Calculated properties

compound & space group & system & theory & remark & result & experiment \\
\hline
PtTe2 & P-3m1 & (11-20) surface, 6.1 Å film & PBE & - & work function φ 5.04 eV & PtTe2 (1T, P-3m1): work function = 4.65 eV (single crystal, (001) face, ultraviolet photoelectron spectroscopy) \\
Co2CeSi2 & No. 139 & - & PBEsol & - & calculated E_gap 0.00 eV & band gap = 0 eV (a metal, no gap) \\
Hg2Cd3S3Se2 & No. 160 & - & r²SCAN+D3(BJ)-ATM & doubtful: it includes the strain energy of another functional's geometry & E_form -0.58 eV atom⁻¹ & - \\
Pt2Si3(0001) surface & No. 194 & 12.1-Å-thick slab & revPBE+SOC & - & work function φ 4.23 eV & - \\
MgO & - & (001) film, about 10 Å thick & HSE06 & - & ionisation energy 6.35 eV & - \\
TiVO4 & Cmmm & (010) surface, 6.6 Å film & SevenNet-l3i5 (machine-learned potential) & - & surface energy γ 0.35 J/m2 & - \\
PdIrTi2Si4 & No. 6 & neutral Pd monovacancy (V_Pd), 32-atom simulation cell, with respect to the elemental phases & LAK & doubtful: it includes the strain energy of another functional's geometry & defect formation energy 0.55 eV & - \\
indium(III) nitride(10-10) surface & - & 9.2-Å-thick slab & PBE & - & surface energy γ 1.17 J/m2 & - \\
Sn3GeS7Se & No. 156 & - & PBE+D3(BJ) & - & crystallographic density D_x 4.610 g/cc; average nearest-neighbor distance ⟨d_NN⟩ 2.557 Å; lattice parameter along the a axis 3.626 Å; unit-cell parameter c 23.16 Å; mean separation ⟨d⟩ between tin and its 6 closest neighbors 2.587 Å; mean separation ⟨d⟩ between germanium and its 6 closest neighbors 2.484 Å & - \\
Al2Ga2NAs3 & No. 6 & - & PBE & - & E_form -0.27 eV atom⁻¹ & - \\
PtNiAl2 & P21 & - & PET-OMat-S (machine-learned potential) & - & E_form -0.84 eV atom⁻¹ & - \\
Al2Ga2ScInN6 & No. 8 & - & PET-OMat-S+D3(BJ) (machine-learned potential) & - & transverse elastic wave velocity in the polycrystal 4.027 km/s; Debye temperature Θ_D from the average sound velocity 581.3 K & - \\